Experimentally, Si3N4 (P63/m) has a formation enthalpy of -828 kJ/mol, or -1.226 eV/atom (powder, 298.15 K, fluorine combustion calorimetry). LDA gives beta-Si3N4 a formation energy from the elements of -1.5 eV atom⁻¹. PBEsol predicts that Al2NP (P3m1) has a formation energy from the elements of -0.7 eV atom⁻¹. LDA predicts that HgCdTe2 (P-4m2) has a formation energy from the elements of -0.3 eV atom⁻¹. PET-MAD-S 1.6 (machine-learned potential) gives a sheet of MoTaSe4 a formation energy from the elements of -0.8 eV atom⁻¹. r2SCAN predicts that LuScTa2O8 (P2) (remark: doubtful: it includes the strain energy of another functional's geometry) has a formation energy from the elements of -3.6 eV atom⁻¹. LDA predicts that Pb2SSe (R-3m) has a formation energy from the elements of -0.6 eV atom⁻¹. PBEsol predicts that YSc2InN4 (R3m) has a formation energy from the elements of -1.4 eV atom⁻¹. RPBE predicts that PbSi2CGe2 (P3m1) (remark: doubtful: it includes the strain energy of another functional's geometry) has a formation energy from the elements of 0.3 eV atom⁻¹. PET-OMat-S (machine-learned potential) predicts that NbMo2WS8 (P-6m2) (remark: doubtful: it includes the strain energy of another functional's geometry) has a formation energy from the elements of -0.9 eV atom⁻¹. PET-MAD-S 1.6 (machine-learned potential) predicts that NaSbSeTe (R3m) has a formation energy from the elements of -0.6 eV atom⁻¹. PET-OMat-S (machine-learned potential) predicts that NbW2TaSi5 (Cm) has a formation energy from the elements of -0.3 eV atom⁻¹. LDA gives CrWMo2O12 (Imm2) a formation energy from the elements of -2.2 eV atom⁻¹.